Computed values

Compound  Space group  System  Functional  Remark  Result  experiment
LaNi4In6  #121  -  PBEsol  without LO-TO splitting  maximum zone-center phonon frequency (no LO-TO splitting) 252 1/cm  -
MgLaZn2In  #119  (100) surface, 4.4 Å film  r2SCAN  -  average nearest-neighbour interatomic distance 2.682 Å; slab thickness d between the centres of the outermost atoms 2.862 Å; shortest interatomic distance 2.477 Å  -
RhIn4  #123  -  r2SCAN  -  unit-cell edge length a 4.518 Å; cell parameter along the c axis 5.945 Å; crystallographic density D_x 7.693 g/cm3; average nearest-neighbour interatomic distance 2.730 Å; shortest interatomic distance 2.730 Å  -
HfTi2C  Cmmm  -  r2SCAN  -  formation energy per atom -0.54 eV per atom  -
CaIrNiP2  #119  (100) surface, 5.9 Å film  LDA  -  density of electronic states g(E) within roughly 0.2 eV on either side of the Fermi level 0.567 states/eV per atom  -
Mn2Pt5Zn  -  (100)-oriented film, about 8 Å thick ({110} on the underlying cubic axes)  HSE06  -  theoretical band gap 0.00 eV  -
Sc2MoO6  #136  (001) surface, 18.5 Å film  HSE06  -  ionisation energy 5.17 eV  -
Pd5SnTe2  #139  2D sheet, 1 layer  r2SCAN+D3(BJ)  -  formation energy per atom -0.37 eV per atom  -
Ni2AuCuSn4  P-3m1  (10-10) surface, 10.5 Å film  r2SCAN  -  density of electronic states g(E) within roughly 0.2 eV on either side of the Fermi level 0.527 states/eV per atom  -
Hf6PtIn2  #189  neutral missing hafnium atom (v_Hf) (14-fold site), 27-atom cell  PBEsol  -  density of electronic states g(E) within roughly 0.4 eV on either side of the Fermi level 0.963 states/eV per atom  -
Ti5Zn2Al  #139  (100) surface, 9.9 Å film  r2SCAN+D3(BJ)  -  density of electronic states g(E) within roughly 0.2 eV on either side of the Fermi level 1.112 states/eV per atom  -
fergusonite gadolinium niobate  -  -  PBEsol+SOC  -  theoretical widest DOS gap near the Fermi level E_F 3.209 eV; theoretical energy gap between occupied and unoccupied states 3.209 eV  band gap 4.93 eV (monoclinic fergusonite, powder, UV-vis diffuse reflectance)
δ-chromium  -  copper at a substitutional site (Cu_Cr) (12-fold site), 1 in 32  PBEsol  -  density of electronic states g(E) within roughly 0.4 eV on either side of the Fermi level 0.870 states/eV per atom  -
LaCoPO  -  (100) film, about 10 Å thick, with Lu for the outermost La  PBEsol  doubtful  density of electronic states g(E) within roughly 0.2 eV on either side of the Fermi level 0.308 states/eV per atom  -
Y3GaS6  Cmc21  Zn substituting for Ga, 1 in 4  HSE06  doubtful: it includes the strain energy of another functional's geometry  energy of substitution 1.80 eV  -
BaCdOS  #186  -  evGW@r2SCAN  -  theoretical band gap 3.40 eV  -